DFT results

r2SCAN-L run on lorándite TlAsS₂ finished: volume = 27.3 A^3/atom [measured: volume = 25.73 Å³/atom (diffraction)]
rVV10 run on AgBiP2S6 (P-1) finished: calculated electronic band gap = 1.05 eV [measured: band gap = 1.7 eV (powder, 295 K, diffuse reflectance)]
HSE06, corrected for spin-orbit coupling run on orthorhombic NaOsO₃ (No. 62) finished: calculated electronic band gap = 1.49 eV [measured: band gap = 0.1 eV (extrapolated to 0 K, by optical conductivity)]
PBE+D3 run on HgSb4S8 (C2/c) (remark: of the electrons alone, at long wavelengths) finished: optical refractive index = 3.59, double refraction = 0.607
r²SCAN run on monoclinic Tl₂Hg₃Te₄ (No. 15) finished: crystal cohesive energy = 1.89 eV/atom
BEEF-vdW run on triclinic Pb₂V₂O₅(SeO₃)₂ (No. 2) finished: E_f = -1.57 eV/atom
LDA run on orthorhombic Sr₂(VO)₃(SeO₃)₅ (No. 62) finished: V spin magnetic moment ms = 0.62 μ_B
GGA-PBEsol run on monoclinic caesium bismuth telluride (CsBi₄Te₆) (No. 12) finished: volume = 36.1 A^3/atom [measured: volume = 36.49 Å³/atom (293 K, diffraction)]